compound & space group & case & method & mean atomic volume [Å3/atom] & lab value \\
\hline
C9H3F2NO2S & C2/c, monoclinic & - & HSE06+D3(BJ) & 12.0 & - \\
W3GaC2 & P63/mmc, hexagonal & under 8 GPa & CHGNet 0.3.0 (machine-learned potential) & 12.1 & - \\
ε-Ti2N & P42/mnm, tetragonal & - & GFN1-xTB (tight binding) & 12.3 & volume 12.37 Å³/atom (diffraction) \\
Sc3Pd4Zn2 & C2/m, monoclinic & - & DFT-PBEsol & 16.4 & - \\
WMoO4 & Amm2, orthorhombic & - & r2SCAN+rVV10 & 11.4 & - \\
FrLiHgTe2 & I-4m2, tetragonal & - & hybrid DFT (HSE06) & 35.1 & - \\
Au2CuGa & P4/mmm & - & hybrid DFT (HSE06) & 15.6 & - \\
In2GeS & Pmn21, orthorhombic & - & DFT (r2SCAN) & 28.0 & - \\